Computed values

rSCAN gives In₂Ga₃AlAs₅P (#8) (remark: doubtful: it includes the strain energy of another functional's geometry) an energy of mixing from In2Ga3AlP6 and In2Ga3AlAs6 in the Cm structure of 7.904 meV/atom.
DFT-PBE gives the (010) surface of Sc5InN6 (Cmmm) (20.5 Å film) an electron affinity of 3.57 eV.
DFT-HSE06 predicts that the (100) surface plane of ordered Zr₀.₅Ti₀.₅O₂ (#31) (slab thickness = 5.8 Å) has an electron affinity of 2.86 eV.
DFT-r2SCAN predicts that ordered Si₀.₂₅Ge₀.₇₅O₂ (#3) has an electron effective mass of 0.29 m_e.
DFT (LDA) predicts that Hf substituting for Ti in Ti₂Nb₃N₅ (#187) (25% Hf substitution) has a lattice constant a of 2.914 Å, a lattice constant c of 13.93 Å, a mean distance from the doped site to its 6 nearest neighbours of 2.233 Å and a change in volume per atom of 1.975 %.
PET-MAD-S 1.6+D3(BJ) (machine-learned potential) predicts that Sb₂SeSI₂ (#26) has a volume of 31.0 Å³/atom.
DFT-PBE gives a thin (100)-oriented layer of InBi (thickness ≈ 7 Å, Sb substituted for the outermost Bi) a work function of 4.09 eV.
DFT-r2SCAN gives a neutral Hf monovacancy in TiP-type HfP (#194) (supercell of 32 atoms) a mean outward shift of the defect site's first shell of neighbours of -0.033 Å and a largest shift of a host atom of 0.113 Å.
MACE-MPA-0 (machine-learned potential) gives TaNbSe₈I (#97) an energy of mixing from Ta2Se8I and Nb2Se8I in the I422 structure of -3.057 meV/atom.
DFT-PBEsol predicts that the (010) surface plane of GeSi₂N₄ (#11) (slab thickness = 4.4 Å) has an electron affinity of 5.31 eV.
MACE-MPA-0 (machine-learned potential) predicts that Y₂ScAlO₆ (#146) has a formation energy of -3.52 eV/atom.
PET-OMat-S+D3(BJ) (machine-learned potential) predicts that a neutral Mo-on-W antisite (site 2 of 3) in W₃MoS₂Se₆ (#6) (24-atom supercell, elemental reference states) has a formation energy of -0.34 eV.
DFT-PBEsol predicts that Hg3Zn3TeS2Se3 (P31m) has a volume of 25.7 Å³/atom.
PW91 gives the (001) surface plane of ordered W₀.₅Mo₀.₅ (#47) (slab thickness = 15.6 Å) a work function of 4.67 eV.
DFT-PBEsol gives the (110) surface plane of Y₂Sc₃N₅ (#139) (slab thickness = 4.7 Å) an electron affinity of 2.66 eV.
DFT-PBEsol gives the (010) surface of InGa5As6 (Cm) (6.1 Å film) an electron affinity of 4.87 eV.
In the lab, SiO2 (amorphous) shows an ionisation energy of 9.4 eV. HSE06@PBE gives the (100) surface of stishovite (SiO2) (P42/mnm) (6.3 Å film) an ionization potential of 10.08 eV.
DFT-PBEsol predicts that the (110) surface plane of CoNiAl₂ (#123) (slab thickness = 4.0 Å) has a surface energy of 2.16 J/m2.
DFT-PBE predicts that the (112̄0) surface plane of ordered In₀.₅Ga₀.₅N (#166) (slab thickness = 9.4 Å) (remark: doubtful: it includes the strain energy of another functional's geometry) has a surface energy of 1.41 J/m2.
DFT-PBEsol predicts that Sc4GaN5 (C2/m) has an electron effective mass of 0.29 m_e.
DFT-r2SCAN predicts that a neutral Ca vacancy in CaCo2P2 (I4/mmm) (25-atom cell, from the pure elements) has a formation energy of 3.29 eV.
DFT-PBE gives In substituting for Sn in γ-SnF2 (P41212) (12.5% In) a net spin moment of the cell of 1 μB and a largest spin moment on one atom of 0.860 μB.
DFT-r2SCAN predicts that Au substituting for Pd in ThPd (#62) (substituted fraction x = 1/16) has a lattice constant a of 7.313 Å, a lattice constant b of 4.576 Å, a lattice constant c of 5.867 Å, a mean distance from the doped site to its 9 nearest neighbours of 3.089 Å and a change in volume per atom of 0.480 %.
DFT-PBE predicts that Hf₂TiC₃ (#10) has a formation energy of -0.98 eV/atom.
rev-vdW-DF2 gives a neutral Mg monovacancy in beta-MgCl₂ (#164) (supercell of 27 atoms) a net spin moment of the cell of 1.93 μB and a largest spin moment on one atom of 0.224 μB.
DFT (LDA) gives β-Ti3Au (Pm-3n) a density of states within about 0.4 eV of the Fermi level of 1.133 states/eV per atom.
DFT-PBEsol predicts that the (010) surface plane of orthorhombic LiGaS₂ (slab thickness = 7.9 Å) has a mean distance to the nearest neighbour of 2.271 Å, a distance between the film's outermost nuclei of 6.547 Å and a shortest distance between two atoms of 2.154 Å.
DFT-r2SCAN gives LaRhGe₃ (#107) a density of states within about 0.4 eV of the Fermi level of 0.302 states/eV per atom.
Experiment gives bulk ScS (Fm-3m) a band gap of 0 eV (a metal, no gap). DFT-PBEsol gives the (110) surface plane of rock-salt ScS (#225) (slab thickness = 14.6 Å) a calculated band gap of 0.00 eV.
DFT-PBEsol gives the (001) surface plane of scheelite-type AgReO₄ (slab thickness = 8.5 Å) an ionization potential of 7.09 eV.
As measured, TaS2 (Fmm2) has a volume of 35.06 Å³/atom (diffraction). rVV10 gives 1T-TaS2 (P-3m1) a volume of 20.0 Å³/atom.
DFT-HSE06 predicts that GeSi3 (C2/m) has a calculated smallest direct gap of 1.506 eV.